First-principles data

Within MACE-MPA-0 (machine-learned potential), RhGeO₄ (Cmmm, #65) is found to have an average volume per atom of 10 Å^3/atom.
CdHgS2 (I-42d) was studied in DFT (r2SCAN), where its average volume per atom equals 26 Å^3/atom.
Measurements on Ti3Pt (Pm-3n) find a volume of 15.91 Å³/atom (diffraction). Ti3Pt (Pm-3n) was studied in TM, where its average volume per atom equals 16 Å^3/atom.
SrCa₂As₂ (strontium calcium arsenide) (P3̄m1, #164) was studied in r²SCAN+D3(BJ)-ATM, where its average volume per atom equals 30 Å^3/atom.
Within r²SCAN+D3(BJ)-ATM, LiIrS2 (P-3m1) is found to have an average volume per atom of 16 Å^3/atom.
La₂RuC (lanthanum ruthenium carbide) (Immm, #71) was studied in MACE-MPA-0 (machine-learned potential), where its average volume per atom equals 26 Å^3/atom.
Within PET-OMat-S (machine-learned potential), Cu₂InGaS₄ (copper indium gallium sulfide) (I4̄, #82) is found to have an average volume per atom of 20 Å^3/atom.
Ga3AlP4 (Amm2) was studied in GFN1-xTB (tight binding), where its average volume per atom equals 22 Å^3/atom.
As measured, CaMg2Bi2 (P-3m1) at ambient pressure has a volume of 29.57 Å³/atom (173 K, diffraction). intermetallic CaMg₂Bi₂ (P3̄m1, #164) (at 0.5 GPa) was studied in DFT (r2SCAN), where its average volume per atom equals 30 Å^3/atom.
intermetallic Pt₄Au (I4/m, #87) was studied in DFT-PBEsol, where its average volume per atom equals 15 Å^3/atom.
MgCdSn₂P₄ (magnesium cadmium tin phosphide) (I4̄, #82) was studied in DFT (r2SCAN), where its average volume per atom equals 25 Å^3/atom.
intermetallic MgZr₃ (P6̄m2, #187) was studied in WC, where its average volume per atom equals 23 Å^3/atom.
Within rev-vdW-DF2, intermetallic Y₄RuZn₃ (P4/mmm, #123) is found to have an average volume per atom of 22 Å^3/atom.
intermetallic TaTiVCu (Ama2, #40) was studied in DFT-PBEsol, where its average volume per atom equals 15 Å^3/atom.
Within DFT-PBEsol, intermetallic ZrV₄W (F4̄3m, #216) (at 3 GPa) is found to have an average volume per atom of 15 Å^3/atom.
copper metavanadate (P1̄, #2) was studied in DFT (r2SCAN), where its average volume per atom equals 12 Å^3/atom.